First-principles data

MEAM (force field) run on Fe3Co2 (space group Fmmm) finished: average volume per atom = 11.5 Å3/atom
GFN1-xTB (tight binding) run on WMo3Se8 (space group P-6m2), +0.5% (0001) biaxial strain (remark: doubtful: it relaxed to a cell whose proportions differ from the given one's by over 8%) finished: average volume per atom = 19.9 Å3/atom
PET-MAD-S 1.6 (machine-learned potential) run on InGaNAs (space group Cm) finished: average volume per atom = 19.0 Å3/atom
DFT (PBE) run on LaFe2Si2 (space group I4/mmm) finished: average volume per atom = 16.4 Å3/atom
DFT (PBEsol) run on CoAl (space group R-3m) finished: average volume per atom = 11.9 Å3/atom
DFT (PBE) run on Lu2InGaO6 (space group P-3m1) finished: average volume per atom = 13.5 Å3/atom
DFT (PBEsol) run on ZnSnO3 (space group R32) finished: average volume per atom = 11.4 Å3/atom
r2SCAN+rVV10 run on Be3CdO4 (space group I-42m) finished: average volume per atom = 8.7 Å3/atom
PET-OMAD-S (machine-learned potential) run on TiVMoN3 (space group P3m1), pressure: 6 GPa finished: average volume per atom = 9.0 Å3/atom
DFT (PBEsol) run on CsCl-type TlI finished: average volume per atom = 35.2 Å3/atom; vs experiment: volume = 36.99 Å³/atom (diffraction)
GFN1-xTB (tight binding) run on GaAl2As3 (space group Imm2), pressure: 4.5 GPa finished: average volume per atom = 21.1 Å3/atom
DFT (PBEsol) run on Y3ScCu4 (space group Im-3m), +0.5% (111) biaxial strain finished: average volume per atom = 19.3 Å3/atom
DFT (PBEsol) run on TiAg (space group P4/nmm) finished: average volume per atom = 16.4 Å3/atom; vs experiment: TiAg (P4/mmm): volume = 17.17 Å³/atom (diffraction)
PET-OMat-S (machine-learned potential) run on Fe2PdNi (space group P3m1) finished: average volume per atom = 12.6 Å3/atom
DFT (PBEsol) run on AlTaS4 (space group Cmmm), under uniaxial strain of +2% in the [100] direction finished: average volume per atom = 19.7 Å3/atom
PBE+D3(BJ) run on BiSbSe3 (space group Cm) finished: average volume per atom = 26.8 Å3/atom
PBE+D3(BJ) run on HfPtS2Se2 (space group P2/m) finished: average volume per atom = 21.4 Å3/atom
PET-OMat-S (machine-learned potential) run on MnFeNi6 (space group P4/mmm), -1.2% biaxial strain in the (110) plane finished: average volume per atom = 11.0 Å3/atom
optB88-vdW run on TaTi2VSi4 (space group Pmm2), pressure: 8 GPa finished: average volume per atom = 14.0 Å3/atom
SevenNet-0 (machine-learned potential) run on InBAsSb (space group Pm) finished: average volume per atom = 22.9 Å3/atom
DFT (PBE) run on CuSn2 (space group I4/mmm) finished: average volume per atom = 22.2 Å3/atom
PBE+U run on TlV3O2F6 (space group P21/c) finished: average volume per atom = 13.5 Å3/atom
PET-MAD-S 1.6+D3(BJ) (machine-learned potential) run on H (space group I4/mmm), under uniaxial strain of -2.4% in the [001] direction finished: average volume per atom = 13.6 Å3/atom
DFT (PBEsol) run on CdCo3O4 (space group Pm) (remark: not the ground state) finished: average volume per atom = 11.9 Å3/atom